Formula, Symmetry, Case, Method, Remark, Result, expt.
ordered GeS₀.₅Se₀.₅, Pmc2₁, "2D sheet, thickness of 2 layers", HSE06@PBE, doubtful, ionization energy 5.0 eV, "GeS0.5Se0.5 (alloy, Pnma): ionisation energy 5.6 eV (XPS)"
In₅GaAs₃Sb₃, Pm, -, PET-MAD-S 1.6 (machine-learned potential), -, ΔH_f -0.3 eV atom⁻¹, -
chalcopyrite AgInSe2, I-42d, -, PBE, -, average volume per atom 29 Å^3/atom, volume 27.00 Å³/atom (diffraction)
KLuS2, C2/m, "Cl substituting for S, under -1.5% of biaxial strain in the (10-10) plane, 1 in 18", PBEsol, doubtful, substitution energy 0.5 eV, -
(111) antifluorite Na₂S surface, -, t_film = 3.8 Å, r²SCAN, -, mean NN distance 2.804 Å; film thickness t from the outermost nuclear positions 1.769 Å; shortest interatomic distance 2.804 Å, -
Ni, Im-3m, -, PBE, doubtful, average DOS within approximately ±0.4 eV of the Fermi level 1.679 states/eV per atom; spin polarization near E_F -53.54 %, -
Hf2Zr2CN3, P-3m1, "(11-20) surface, 4.7 Å film", LDA, -, vacuum work function 3.2 eV, -
(101̄0) wurtzite InP surface, -, t_film = 10.7 Å, HSE06@PBE, -, computed minimum vertical band gap 1.806 eV, "InP (P63mc): band gap 1.42 eV (nanostructure, 300 K, photoluminescence)"
B27-TiB, -, "v_B×, Ti-rich limit, 32-atom supercell", MACE-MPA-0 (machine-learned potential), -, formation energy 1.2 eV, -
InGaB₂N₄, Pm, -, PBE, -, avg. distance from B to its 4 NNs 1.683 Å, -
MgZnGeO₄, Imma, -, PBE, -, bulk modulus 163 GPa, -
(010) GaAl₂P₃ surface, Cc, t_film = 17.5 Å, HSE06@PBE, -, computed minimum vertical band gap 2.354 eV, -